Relaxed structures from a DFT study of interstitial B in SrBi2Ta2O9 (Cmc21)

They can include metastable forms and reference structures, such as a clean host or a free molecule. Learned potentials proposed many of the starting structures, and made any amorphous part.

A periodic cell (BBi16O72Sr8Ta16, charge -1, net moment 2 μB), relaxed in HSE06 with forces of up to 0.31 eV/Å left:
113
Lattice="0 0 -11.1166 0 11.1055 -5.5583 12.5713 -2.7764 0" pbc="T T T"
O 10.442 8.379 -15.503
O 1.667 8.351 -15.441
O 6.399 8.374 -15.181
O 3.905 7.196 -14.192
O 12.533 3.94 -14.121
O 8.64 4.53 -14.1
Ta 10.485 4.181 -14.008
Sr 12.558 6.945 -14.015
Ta 2.071 6.954 -14.048
Bi 5.074 3.993 -13.508
Bi 5.011 9.764 -13.542
Bi 7.542 6.851 -13.427
O 10.527 2.712 -12.735
O 2.01 5.508 -12.717
O 1.685 8.288 -12.658
O 10.513 8.261 -12.735
O 1.684 2.736 -12.636
O 10.881 5.509 -12.639
O 6.435 2.785 -12.423
O 6.255 5.51 -12.302
O 6.383 8.224 -12.22
O 3.914 9.552 -11.518
O 8.656 1.063 -11.425
O 3.935 3.877 -11.425
O 8.647 6.577 -11.377
Ta 2.12 4.176 -11.256
Ta 2.07 9.717 -11.254
Sr 12.569 -1.402 -11.247
Ta 10.49 1.379 -11.24
O 0.002 4.356 -11.246
Sr 0.009 6.921 -11.213
Ta 10.483 6.923 -11.233
O 12.545 7.129 -11.249
Bi 7.595 -1.319 -10.799
Bi 7.473 4.287 -10.756
Bi 5.132 7.091 -10.778
Bi 5.07 1.393 -10.699
O 1.888 0.015 -9.955
O 10.472 2.825 -9.954
O 10.469 8.384 -9.955
O 10.819 0.025 -9.868
O 2.095 5.599 -9.935
O 10.835 5.578 -9.867
O 1.759 8.356 -9.886
O 1.83 2.799 -9.828
O 6.432 0.034 -9.674
O 6.205 2.907 -9.597
O 6.29 5.683 -9.577
O 6.27 8.473 -9.554
O 12.519 -1.602 -8.6
O 8.619 -1.037 -8.492
B 4.188 0.984 -8.524
Sr 12.534 1.457 -8.469
O 12.56 3.965 -8.545
Ta 10.453 4.185 -8.46
O 8.615 4.518 -8.544
Ta 2.119 6.959 -8.452
O 3.943 7.287 -8.495
Sr 0.002 9.707 -8.454
Ta 10.443 -1.363 -8.441
Ta 1.904 1.416 -8.428
Bi 5.09 9.527 -7.967
Bi 7.631 1.223 -7.885
Bi 5.112 4.068 -7.893
Bi 7.599 6.756 -7.904
O 3.806 1.915 -7.674
O 10.462 2.699 -7.203
O 2.041 5.503 -7.162
O 10.446 8.269 -7.183
O 1.84 -0.041 -7.14
O 10.881 -0.049 -7.084
O 10.837 5.499 -7.092
O 1.706 8.304 -7.092
O 1.484 2.799 -7.048
O 6.332 -0.084 -6.799
O 6.345 2.705 -6.783
O 6.333 5.467 -6.769
O 6.322 8.237 -6.796
O 8.637 1.024 -5.873
O 8.635 6.587 -5.833
O 12.509 7.152 -5.812
Ta 10.503 1.397 -5.671
O 12.494 1.686 -5.71
O 3.901 3.883 -5.745
Ta 2.066 4.145 -5.694
Sr 12.567 4.176 -5.69
Ta 10.494 6.942 -5.674
O 3.93 9.445 -5.692
Ta 2.092 9.726 -5.677
Sr 12.533 -1.427 -5.625
Bi 7.537 -1.234 -5.16
Bi 5.064 1.589 -5.164
Bi 7.594 4.356 -5.086
Bi 5.077 7.109 -5.101
O 2.083 0.044 -4.377
O 10.388 2.839 -4.391
O 1.993 5.583 -4.375
O 10.853 0.044 -4.31
O 1.661 2.804 -4.311
O 10.845 5.587 -4.315
O 6.283 0.102 -4.034
O 6.31 2.892 -4.031
O 6.295 5.638 -3.975
O 12.56 -1.637 -2.977
O 8.649 -1.039 -3.023
O 3.919 1.781 -3.029
Ta 10.481 -1.379 -2.897
Ta 2.09 1.408 -2.907
Sr 0.006 4.19 -2.894
Bi 7.594 1.227 -2.384
O 2.075 -0.044 -1.609
O 10.889 -0.044 -1.532
O 6.411 -0.183 -1.305

A periodic cell (BBi16O72Sr8Ta16, net moment 1 μB), relaxed in HSE06 with forces of up to 0.34 eV/Å left:
113
Lattice="0 0 -11.1166 0 11.1055 -5.5583 12.5713 -2.7764 0" pbc="T T T"
O 10.437 8.4 -15.523
O 1.652 8.338 -15.437
O 6.292 8.473 -15.141
O 12.538 3.922 -14.101
O 8.639 4.577 -14.099
O 3.903 7.342 -14.143
Ta 10.481 4.172 -14.004
Sr 12.553 6.919 -13.995
Ta 2.067 6.951 -14.024
Bi 5.092 4.007 -13.511
Bi 7.56 6.772 -13.467
Bi 5.053 9.514 -13.517
O 10.49 2.682 -12.751
O 10.476 8.236 -12.757
O 2.069 5.489 -12.718
O 1.679 2.719 -12.627
O 10.871 5.486 -12.621
O 1.652 8.265 -12.639
O 6.43 2.735 -12.436
O 6.256 8.207 -12.357
O 6.303 5.465 -12.324
O 8.666 0.985 -11.396
O 3.939 3.777 -11.395
O 8.633 6.583 -11.351
O 3.897 9.343 -11.405
O 0.006 4.361 -11.266
O 12.544 7.152 -11.272
Sr 0.004 1.366 -11.233
Ta 10.496 1.369 -11.23
Ta 2.119 4.146 -11.236
Sr 12.565 4.132 -11.206
Ta 10.482 6.925 -11.227
Ta 2.065 9.686 -11.225
Bi 5.141 1.49 -10.867
Bi 7.61 -1.217 -10.782
Bi 7.538 4.361 -10.734
Bi 5.038 7.144 -10.699
O 10.458 2.836 -9.971
O 10.467 8.402 -9.973
O 1.905 -0.01 -9.939
O 2.105 5.59 -9.939
O 10.849 5.589 -9.853
O 1.685 8.345 -9.866
O 10.849 0.03 -9.846
O 1.79 2.797 -9.808
O 6.421 0.12 -9.685
O 6.247 2.944 -9.627
O 6.252 8.5 -9.583
O 6.299 5.687 -9.538
B 4.171 1.288 -8.687
O 12.517 -1.645 -8.568
O 3.923 7.311 -8.566
O 8.61 -1.017 -8.516
O 12.56 3.926 -8.537
O 8.626 4.556 -8.547
Ta 10.429 -1.371 -8.436
Ta 1.874 1.384 -8.392
Sr 12.536 1.432 -8.444
Ta 10.46 4.178 -8.45
Ta 2.086 6.946 -8.444
Sr 12.565 6.933 -8.439
Bi 5.167 4.124 -7.952
Bi 5.084 9.544 -7.969
Bi 7.563 1.214 -7.937
Bi 7.614 6.789 -7.906
O 3.828 1.813 -7.59
O 1.942 -0.099 -7.163
O 10.447 2.677 -7.212
O 2.072 5.49 -7.159
O 10.427 8.244 -7.205
O 10.879 -0.069 -7.067
O 10.849 5.477 -7.074
O 1.693 8.282 -7.085
O 1.506 2.78 -7.038
O 6.292 -0.093 -6.834
O 6.34 2.725 -6.801
O 6.349 5.474 -6.784
O 6.285 8.218 -6.797
O 8.638 0.98 -5.817
O 8.636 6.574 -5.828
O 12.51 7.156 -5.815
Ta 10.494 1.39 -5.668
O 12.509 1.683 -5.703
O 3.908 3.847 -5.718
Ta 2.079 4.144 -5.675
Sr 12.56 4.165 -5.666
Ta 10.499 6.942 -5.67
O 3.924 9.388 -5.724
Ta 2.083 9.712 -5.666
Sr 12.531 -1.419 -5.603
Bi 7.556 -1.143 -5.174
Bi 5.059 1.659 -5.176
Bi 7.599 4.394 -5.119
Bi 5.047 7.165 -5.14
O 2.095 0.036 -4.38
O 10.385 2.858 -4.407
O 2.043 5.591 -4.365
O 10.872 0.055 -4.291
O 1.664 2.798 -4.298
O 10.853 5.6 -4.296
O 6.321 0.16 -4.029
O 6.315 2.942 -4.028
O 6.319 5.705 -4.002
O 8.653 -1.003 -3.052
O 12.557 -1.649 -2.972
O 3.926 1.783 -3.006
Ta 10.491 -1.38 -2.894
Ta 2.1 1.401 -2.897
Sr 0.012 4.174 -2.879
Bi 7.631 1.221 -2.444
O 2.086 -0.059 -1.605
O 10.892 -0.068 -1.515
O 6.423 -0.164 -1.316

A periodic cell (BBi16O72Sr8Ta16, charge +3), relaxed in DD-RSH-CAM with forces of up to 0.15 eV/Å left:
113
Lattice="0 0 -11.1166 0 11.1055 -5.5583 12.5713 -2.7764 0" pbc="T T T"
O 10.513 8.363 -15.48
O 1.643 8.353 -15.443
O 6.256 8.436 -15.155
O 8.672 4.491 -14.254
O 3.879 7.353 -14.197
O 12.555 3.968 -14.063
Ta 10.508 4.169 -14.017
Ta 2.054 6.966 -14.001
Sr 12.554 6.953 -14.022
Bi 7.544 6.962 -13.749
Bi 5.012 9.557 -13.498
Bi 4.96 3.747 -13.403
O 10.481 2.768 -12.703
O 2.073 5.515 -12.71
O 1.679 8.316 -12.653
O 10.482 8.296 -12.692
O 1.64 2.769 -12.648
O 10.774 5.553 -12.636
O 6.248 8.211 -12.455
O 6.345 2.603 -12.327
O 6.857 5.626 -12.22
O 3.891 3.692 -11.361
O 3.885 9.329 -11.351
O 12.547 1.622 -11.323
O 12.522 7.162 -11.298
Sr 12.554 -1.418 -11.231
Ta 10.592 1.374 -11.223
Ta 2.087 4.146 -11.231
Sr 12.563 4.159 -11.219
Ta 10.557 6.942 -11.215
Ta 2.053 9.725 -11.227
O 8.618 1.348 -11.132
B 7.379 6.134 -11.063
O 8.59 6.761 -11.119
Bi 7.837 3.366 -10.812
Bi 4.822 7.321 -10.658
Bi 7.518 -1.212 -10.643
Bi 4.915 1.436 -10.542
O 2.034 0.026 -9.934
O 10.854 0.024 -9.88
O 1.653 2.807 -9.882
O 10.593 2.843 -9.946
O 2.076 5.587 -9.944
O 10.842 5.597 -9.864
O 6.637 6.011 -9.94
O 1.672 8.378 -9.897
O 10.563 8.398 -9.923
O 6.302 2.72 -9.582
O 6.107 8.629 -9.636
O 6.234 0.012 -9.517
O 8.639 -1.072 -8.566
O 3.884 1.69 -8.632
O 8.648 4.273 -8.59
O 3.895 7.353 -8.645
O 12.558 -1.615 -8.529
Ta 2.007 1.403 -8.455
O 0.039 6.745 -8.542
Ta 2.024 6.953 -8.453
Ta 10.481 -1.385 -8.437
Sr 0.001 4.199 -8.435
Ta 10.466 4.17 -8.446
Sr 12.558 6.957 -8.425
Bi 7.542 1.164 -7.803
Bi 4.993 3.958 -7.786
Bi 7.579 6.745 -7.787
Bi 4.996 9.511 -7.837
O 2.079 5.53 -7.158
O 10.503 8.318 -7.158
O 2.018 -0.03 -7.138
O 10.875 -0.031 -7.099
O 1.705 2.748 -7.109
O 10.604 2.729 -7.145
O 10.835 5.534 -7.11
O 1.706 8.312 -7.104
O 6.291 5.391 -6.873
O 6.194 2.556 -6.765
O 6.233 8.153 -6.799
O 6.258 -0.137 -6.728
O 3.924 3.832 -5.891
O 8.668 1.075 -5.822
O 0.04 4.359 -5.757
O 8.652 6.607 -5.795
O 12.561 7.167 -5.792
Sr 0.005 1.406 -5.662
Ta 10.51 1.381 -5.681
Ta 2.049 4.167 -5.67
Sr 12.551 4.152 -5.684
Ta 10.511 6.937 -5.671
O 3.903 9.3 -5.739
Ta 2.056 9.692 -5.664
Bi 7.486 -1.258 -5.166
Bi 5.045 1.556 -5.151
Bi 4.943 7.131 -5.109
Bi 7.553 4.322 -5.007
O 2.069 0.054 -4.356
O 10.555 2.807 -4.375
O 2.054 5.59 -4.368
O 10.893 0.039 -4.315
O 1.743 2.804 -4.328
O 10.888 5.595 -4.326
O 6.367 0.204 -4.046
O 6.217 2.909 -4.001
O 6.356 5.771 -3.99
O 8.645 -1.025 -3.068
Ta 10.484 -1.376 -2.913
O 0.018 1.214 -2.931
Ta 2.041 1.415 -2.863
O 3.909 1.913 -2.875
Sr -0.001 4.192 -2.91
Bi 7.575 1.048 -2.468
O 2.098 -0.028 -1.59
O 10.768 0.005 -1.527
O 6.396 -0.197 -1.265

A periodic cell (BBi16O72Sr8Ta16, charge +2, net moment 1 μB), relaxed in DD-RSH-CAM with forces of up to 0.29 eV/Å left:
113
Lattice="0 0 -11.1166 0 11.1055 -5.5583 12.5713 -2.7764 0" pbc="T T T"
O 1.696 8.332 -15.466
O 10.584 8.339 -15.5
O 6.192 8.565 -15.069
O 8.713 4.571 -14.253
O 12.569 3.931 -14.121
Ta 10.563 4.169 -14.065
O 3.886 7.306 -14.117
Ta 2.059 6.948 -14.005
Sr 0.004 9.735 -14.039
Bi 7.496 7.009 -13.601
Bi 5.064 4.042 -13.441
Bi 4.989 9.618 -13.406
O 10.518 2.705 -12.763
O 1.672 2.734 -12.665
O 2.042 5.504 -12.712
O 10.918 5.493 -12.676
O 1.647 8.288 -12.666
O 10.564 8.269 -12.725
O 6.485 5.45 -12.499
O 6.195 8.22 -12.376
O 6.395 2.798 -12.313
Bi 8.052 4.304 -11.639
O 8.692 6.533 -11.52
O 8.687 0.964 -11.418
Ta 10.541 1.346 -11.26
O 12.549 1.576 -11.337
O 3.908 3.828 -11.333
Ta 10.503 6.922 -11.265
O 3.891 9.141 -11.296
O 0.014 9.917 -11.277
Sr 0.01 1.34 -11.238
Ta 2.075 4.13 -11.244
Sr 12.553 4.112 -11.24
Ta 2.028 9.683 -11.23
Bi 4.991 7.269 -10.683
Bi 7.573 -1.101 -10.576
Bi 5.179 1.776 -10.567
O 10.486 2.78 -9.976
O 10.459 8.339 -9.954
O 1.991 -0.002 -9.934
O 10.887 -0.006 -9.895
O 1.692 2.772 -9.894
O 10.772 5.533 -9.904
O 1.956 5.559 -9.929
O 1.63 8.313 -9.881
O 6.386 0.274 -9.506
O 6.301 8.383 -9.522
O 6.52 3.033 -9.327
O 6.486 5.413 -9.26
B 7.241 4.265 -9.246
O 8.68 -1.116 -8.607
O 3.924 1.732 -8.649
O 8.492 4.268 -8.619
O 3.877 7.245 -8.639
Ta 10.53 -1.388 -8.467
O 0.027 1.172 -8.5
Ta 2.093 1.386 -8.467
O 12.444 3.918 -8.498
Sr 0.018 4.144 -8.467
Ta 10.486 4.117 -8.473
Ta 2.075 6.936 -8.477
Sr 12.53 6.912 -8.456
Bi 7.51 1.291 -7.765
Bi 7.43 6.885 -7.814
Bi 4.986 9.645 -7.765
Bi 4.895 4.086 -7.627
O 2.13 -0.089 -7.154
O 10.416 2.683 -7.177
O 2.05 5.491 -7.172
O 10.474 8.267 -7.177
O 10.861 -0.046 -7.11
O 1.748 2.72 -7.103
O 10.722 5.489 -7.134
O 1.683 8.266 -7.125
O 6.299 -0.142 -6.741
O 6.188 2.657 -6.699
O 6.198 5.515 -6.657
O 6.189 8.248 -6.745
O 12.568 1.591 -5.806
O 12.561 7.112 -5.845
O 3.885 9.419 -5.848
O 8.655 0.961 -5.685
Ta 10.487 1.346 -5.679
Sr 0.003 1.36 -5.699
O 3.887 3.862 -5.72
Sr 12.561 4.147 -5.708
Ta 2.004 4.154 -5.658
O 8.627 6.63 -5.705
Ta 10.464 6.924 -5.69
Ta 2.017 9.694 -5.691
Bi 7.566 -1.159 -5.075
Bi 7.536 4.439 -5.052
Bi 4.972 7.186 -5.062
Bi 5.025 1.604 -5.001
O 2.109 0.005 -4.384
O 10.55 2.79 -4.404
O 2.017 5.574 -4.368
O 10.925 5.563 -4.364
O 10.918 -0.003 -4.342
O 1.663 2.777 -4.333
O 6.331 0.154 -3.986
O 6.217 3.008 -3.955
O 6.311 5.819 -3.986
O 12.556 -1.666 -3.005
O 8.675 -0.95 -3.022
O 3.898 1.763 -2.98
Ta 10.53 -1.396 -2.913
Ta 2.067 1.387 -2.896
Sr 12.568 1.393 -2.895
Bi 7.622 1.115 -2.339
O 10.909 -0.069 -1.562
O 2.046 -0.047 -1.615
O 6.282 -0.06 -1.209

A periodic cell (BBi16O72Sr8Ta16, charge +1), relaxed in DD-RSH-CAM with forces of up to 0.28 eV/Å left:
113
Lattice="0 0 -11.1166 0 11.1055 -5.5583 12.5713 -2.7764 0" pbc="T T T"
O 1.695 8.354 -15.463
O 10.555 8.366 -15.509
O 6.211 8.54 -15.088
O 8.758 4.683 -14.377
O 12.567 3.941 -14.156
Ta 10.554 4.185 -14.052
O 3.879 7.315 -14.114
Ta 2.049 6.96 -14.01
Sr 0.012 9.747 -14.022
Bi 7.534 6.921 -13.584
Bi 5.072 4.012 -13.446
Bi 4.971 9.519 -13.322
O 10.589 2.674 -12.808
O 1.665 2.745 -12.658
O 2.02 5.513 -12.718
O 10.936 5.499 -12.677
O 1.641 8.297 -12.663
O 10.547 8.277 -12.741
O 6.489 5.408 -12.467
O 6.359 2.736 -12.279
O 6.213 8.134 -12.336
Bi 8.097 4.211 -11.614
O 8.699 6.51 -11.524
O 8.687 1.012 -11.441
Ta 10.536 1.358 -11.268
O 12.555 1.595 -11.306
O 3.908 3.868 -11.327
Ta 10.508 6.934 -11.261
O 12.557 7.147 -11.271
O 3.879 9.243 -11.343
Sr 0.008 1.359 -11.225
Ta 2.067 4.146 -11.242
Sr 12.549 4.134 -11.211
Ta 2.06 9.688 -11.225
Bi 7.529 -1.111 -10.58
Bi 5.2 6.996 -10.594
Bi 5.144 1.799 -10.533
O 10.434 2.822 -10.013
O 10.45 8.363 -9.964
O 2.037 0.017 -9.94
O 10.874 0.024 -9.89
O 1.699 2.79 -9.893
O 1.966 5.578 -9.929
O 10.753 5.556 -9.894
O 1.644 8.331 -9.873
O 6.397 0.318 -9.532
B 7.24 4.315 -9.468
O 6.341 8.352 -9.502
O 6.394 3.14 -9.275
O 6.452 5.544 -9.331
O 8.674 -1.062 -8.582
O 3.91 1.787 -8.587
O 8.447 4.338 -8.611
O 3.891 7.22 -8.614
Ta 10.51 -1.368 -8.465
O 0.022 1.18 -8.537
Ta 2.076 1.4 -8.456
O 12.423 3.929 -8.523
Ta 10.423 4.134 -8.472
Sr 0.003 4.17 -8.461
Ta 2.08 6.944 -8.476
Sr 12.521 6.909 -8.456
Bi 7.503 6.829 -7.789
Bi 5.023 9.572 -7.81
Bi 7.505 1.257 -7.746
Bi 4.93 4.052 -7.661
O 2.074 -0.066 -7.157
O 10.397 2.677 -7.204
O 2.03 5.498 -7.167
O 10.47 8.255 -7.185
O 10.879 -0.045 -7.101
O 1.704 2.735 -7.098
O 10.723 5.487 -7.127
O 1.672 8.275 -7.129
O 6.316 -0.183 -6.736
O 6.164 2.614 -6.674
O 6.248 5.484 -6.676
O 6.225 8.208 -6.742
O 3.887 9.374 -5.872
O 12.553 1.614 -5.788
O 12.569 7.145 -5.844
Sr 12.567 -1.416 -5.684
O 8.655 0.958 -5.709
Ta 10.491 1.358 -5.672
O 3.874 3.811 -5.703
Ta 2.014 4.158 -5.659
Sr 12.565 4.154 -5.712
O 8.648 6.582 -5.687
Ta 10.486 6.927 -5.672
Ta 2.04 9.706 -5.695
Bi 7.563 -1.19 -5.068
Bi 7.556 4.414 -5.081
Bi 4.998 7.171 -5.069
Bi 5.007 1.587 -5.003
O 2.097 0.026 -4.384
O 10.515 2.821 -4.428
O 2.033 5.583 -4.372
O 10.979 5.594 -4.359
O 10.906 0.017 -4.326
O 1.641 2.791 -4.327
O 6.31 0.109 -3.982
O 6.314 5.77 -3.989
O 6.236 2.955 -3.926
O 12.558 -1.663 -3
O 8.676 -0.964 -3.015
O 3.883 1.791 -2.977
Ta 10.515 -1.393 -2.904
Ta 2.051 1.395 -2.896
Sr 12.566 1.408 -2.892
Bi 7.572 1.132 -2.33
O 2.059 -0.038 -1.614
O 10.914 -0.078 -1.545
O 6.289 -0.115 -1.212

A periodic cell (BBi16O72Sr8Ta16, charge +2, net moment 1 μB), relaxed in DD-RSH-CAM with forces of up to 0.19 eV/Å left:
113
Lattice="0 0 -11.1166 0 11.1055 -5.5583 12.5713 -2.7764 0" pbc="T T T"
O 10.5 8.35 -15.477
O 1.643 8.348 -15.439
O 6.222 8.467 -15.117
O 8.673 4.491 -14.273
O 3.866 7.371 -14.168
O 12.547 3.95 -14.058
Ta 10.488 4.163 -14.012
Sr 12.55 6.939 -14.011
Ta 2.053 6.962 -13.996
Bi 7.509 7.02 -13.776
Bi 5.008 9.592 -13.513
Bi 5.026 3.786 -13.347
O 10.455 2.73 -12.708
O 2.08 5.507 -12.708
O 10.472 8.282 -12.696
O 1.629 2.742 -12.648
O 10.807 5.53 -12.644
O 1.655 8.306 -12.646
O 6.229 8.254 -12.441
O 6.301 2.552 -12.262
O 6.726 5.669 -12.316
O 8.723 0.884 -11.385
O 3.868 3.688 -11.357
O 3.877 9.342 -11.389
Ta 10.581 1.324 -11.251
O -0.001 4.401 -11.328
O 12.513 7.158 -11.275
Sr 0.005 1.341 -11.228
Ta 2.059 4.145 -11.23
Sr 12.558 4.149 -11.233
O 8.588 6.636 -11.228
Ta 10.527 6.93 -11.222
Ta 2.053 9.716 -11.226
B 7.36 6.019 -11.144
Bi 7.597 -1.101 -10.683
Bi 4.874 7.318 -10.713
Bi 4.927 1.542 -10.573
Bi 7.925 3.437 -10.445
O 10.517 2.789 -9.955
O 6.618 6.033 -10.001
O 2.033 0.018 -9.929
O 10.919 0.005 -9.878
O 1.653 2.793 -9.874
O 2.06 5.572 -9.934
O 10.845 5.568 -9.878
O 1.675 8.36 -9.89
O 10.506 8.362 -9.923
O 6.316 0.139 -9.559
O 6.093 8.651 -9.633
O 6.108 2.927 -9.485
O 8.673 -0.996 -8.579
O 3.87 1.692 -8.587
O 8.677 4.341 -8.557
O 0.012 6.713 -8.565
O 3.897 7.313 -8.649
O 12.554 -1.636 -8.521
Ta 2.063 6.947 -8.456
Ta 10.5 -1.377 -8.435
Ta 2.016 1.394 -8.446
Sr 0.008 4.178 -8.434
Ta 10.547 4.167 -8.428
Sr 0.003 9.729 -8.439
Bi 5.025 9.546 -7.856
Bi 7.528 1.206 -7.802
Bi 4.944 3.962 -7.798
Bi 7.573 6.757 -7.807
O 2.076 5.518 -7.155
O 10.525 8.296 -7.156
O 1.998 -0.046 -7.137
O 10.894 -0.039 -7.093
O 1.694 2.744 -7.099
O 10.591 2.719 -7.149
O 10.875 5.513 -7.106
O 1.695 8.292 -7.105
O 6.306 5.382 -6.917
O 6.211 8.142 -6.814
O 6.288 -0.148 -6.75
O 6.162 2.588 -6.738
O 8.674 1.06 -5.821
O 3.898 3.801 -5.79
O 0.022 4.366 -5.752
O 8.666 6.596 -5.845
O 12.563 7.156 -5.782
Sr 0.007 1.384 -5.66
Ta 10.518 1.371 -5.672
Sr 12.567 4.14 -5.651
Ta 2.048 4.16 -5.656
Ta 10.518 6.935 -5.665
O 3.897 9.299 -5.733
Ta 2.059 9.691 -5.664
Bi 7.483 -1.183 -5.134
Bi 5.011 1.606 -5.091
Bi 4.944 7.183 -5.124
Bi 7.539 4.335 -5.04
O 2.109 0.042 -4.362
O 10.552 2.791 -4.369
O 2.038 5.592 -4.361
O 10.897 0.014 -4.328
O 1.701 2.796 -4.321
O 10.887 5.58 -4.33
O 6.355 0.226 -4.017
O 6.21 2.96 -3.984
O 6.37 5.807 -4.045
O 8.683 -0.985 -2.991
O 0.035 1.144 -2.99
Ta 10.503 -1.383 -2.906
Ta 2.046 1.411 -2.871
O 3.901 1.94 -2.904
Sr 0.006 4.19 -2.913
Bi 7.599 1.121 -2.367
O 2.102 -0.04 -1.588
O 10.95 -0.038 -1.559
O 6.388 -0.21 -1.268

A periodic cell (BBi16O72Sr8Ta16, charge -1, net moment 2 μB), relaxed in DD-RSH-CAM with forces of up to 0.12 eV/Å left:
113
Lattice="0 0 -11.1166 0 11.1055 -5.5583 12.5713 -2.7764 0" pbc="T T T"
O 1.696 8.357 -15.46
O 10.49 8.354 -15.491
O 6.387 8.345 -15.178
O 12.539 3.98 -14.154
O 3.89 7.132 -14.203
O 8.661 4.486 -14.128
Ta 2.053 6.956 -14.058
Ta 10.508 4.189 -14.017
Sr 12.555 6.956 -14.048
Bi 4.989 9.782 -13.469
Bi 5.092 4.003 -13.436
Bi 7.536 6.84 -13.353
O 1.698 2.748 -12.659
O 10.595 2.754 -12.718
O 1.948 5.527 -12.724
O 10.882 5.539 -12.676
O 1.702 8.307 -12.685
O 10.586 8.302 -12.72
O 6.398 2.727 -12.406
O 6.278 5.466 -12.305
O 6.361 8.179 -12.177
O 3.887 9.635 -11.526
O 8.676 1.124 -11.445
O 3.915 3.926 -11.446
O 8.676 6.641 -11.409
Sr 12.559 -1.399 -11.27
Ta 2.098 4.183 -11.263
O 0.006 4.329 -11.259
O 12.553 7.105 -11.262
Ta 2.038 9.733 -11.264
Ta 10.509 1.388 -11.248
Sr 0.012 6.926 -11.232
Ta 10.508 6.932 -11.241
Bi 7.593 -1.365 -10.7
Bi 7.489 4.253 -10.665
Bi 5.133 7.065 -10.709
Bi 5.099 1.376 -10.647
O 1.887 0.022 -9.967
O 10.806 0.015 -9.903
O 1.837 2.807 -9.853
O 10.52 2.804 -9.943
O 2.05 5.6 -9.948
O 10.83 5.572 -9.901
O 1.765 8.363 -9.908
O 10.524 8.363 -9.941
O 6.435 0.016 -9.666
O 6.212 2.895 -9.598
O 6.335 5.693 -9.589
O 6.242 8.477 -9.537
O 12.526 -1.569 -8.641
O 12.556 3.996 -8.58
O 8.64 4.461 -8.59
Ta 10.465 -1.359 -8.454
O 8.641 -1.105 -8.546
B 4.194 0.994 -8.466
Sr 12.533 1.469 -8.488
Ta 10.48 4.19 -8.472
Ta 2.098 6.971 -8.468
O 3.916 7.247 -8.515
Sr 0 9.726 -8.467
Ta 1.89 1.429 -8.444
Bi 5.075 9.517 -7.877
Bi 7.601 1.239 -7.818
Bi 5.082 4.056 -7.799
Bi 7.572 6.761 -7.831
O 3.765 1.951 -7.685
O 10.527 2.745 -7.181
O 1.97 5.527 -7.176
O 10.515 8.312 -7.161
O 1.795 -0.011 -7.146
O 10.875 -0.021 -7.121
O 1.467 2.816 -7.072
O 10.837 5.533 -7.13
O 1.698 8.318 -7.116
O 6.367 -0.13 -6.786
O 6.312 2.665 -6.781
O 6.281 8.18 -6.793
O 6.357 5.429 -6.749
O 8.66 1.088 -5.889
O 8.656 6.628 -5.85
O 3.874 3.965 -5.822
O 12.521 7.131 -5.808
O 3.91 9.489 -5.762
Ta 10.516 1.406 -5.678
O 12.498 1.675 -5.715
Ta 2.034 4.161 -5.714
Sr 12.568 4.185 -5.707
Ta 10.506 6.946 -5.685
Ta 2.072 9.737 -5.691
Sr 12.535 -1.417 -5.645
Bi 7.516 -1.283 -5.097
Bi 5.066 1.526 -5.065
Bi 7.583 4.309 -5.021
Bi 5.083 7.048 -5.032
O 2.016 0.044 -4.385
O 10.439 2.814 -4.371
O 1.954 5.583 -4.388
O 10.847 0.032 -4.342
O 1.679 2.813 -4.335
O 10.84 5.576 -4.347
O 6.306 0.104 -4.039
O 6.291 2.885 -4.027
O 6.299 5.612 -3.972
O 3.901 1.705 -3.065
O 12.561 -1.594 -2.996
O 8.668 -1.078 -3.042
Ta 10.496 -1.368 -2.91
Ta 2.065 1.413 -2.917
Sr 0.007 4.201 -2.914
Bi 7.59 1.21 -2.31
O 2.016 -0.026 -1.619
O 10.878 -0.012 -1.568
O 6.429 -0.223 -1.292
